Computed values

Q: What does PBE give for the (110) CsKSnCl6 surface (space group F-43m) (14.9 Å thin film)?
A: The average nearest-neighbor distance ⟨d_NN⟩ is 2.699 Å, the film thickness (nucleus to nucleus) is 14.53 Å and the shortest interatomic contact is 2.446 Å.

Q: What does HSE06 give for a substitutional Nb impurity at the Ti site in Ba2ZrTiO6 (space group Fm-3m) (substituted fraction x = 1/4)?
A: The calculated largest E_g near the Fermi energy is 3.727 eV and the calculated HOMO-LUMO energy gap ΔE_HL is 0.000 eV.
Measurements on undoped Ba2ZrTiO6 (alloy, Pm-3m) find a band gap of 3.3 eV (diffuse reflectance).

Task: estimate the HSE06@PBE result for SnGeSSe (space group R3m).
Answer: calculated minimum direct band gap 0.462 eV

Q: What does PBE give for CuPt (space group P4/mmm)?
A: The average volume per atom is 13.9 Å^3/atom.

Q: What does LDA give for a substitutional P impurity at the Si site (site 3 of 3) in GeSi3 (space group Pmma) (substituted fraction x = 1/24) (remark: doubtful)?
A: The ΔE_sub is 0.14 eV.

Task: estimate the PBEsol result for the (11-20) Al2AsSb surface (space group R3m) (12.7 Å thin film).
Answer: electron affinity 4.29 eV

Task: estimate the PBEsol result for the (001) surface of Ru2GeSi (space group P21) (4.8 Å film).
Answer: workfunction 4.77 eV

Task: estimate the HSE06@PBE result for the (11-20) Al2O3 surface (space group R-3) (7.2 Å thin film).
Answer: calculated minimum direct band gap 5.263 eV
When bulk Al2O3 (α, R-3c) is measured, the band gap is 8.8 eV (300 K).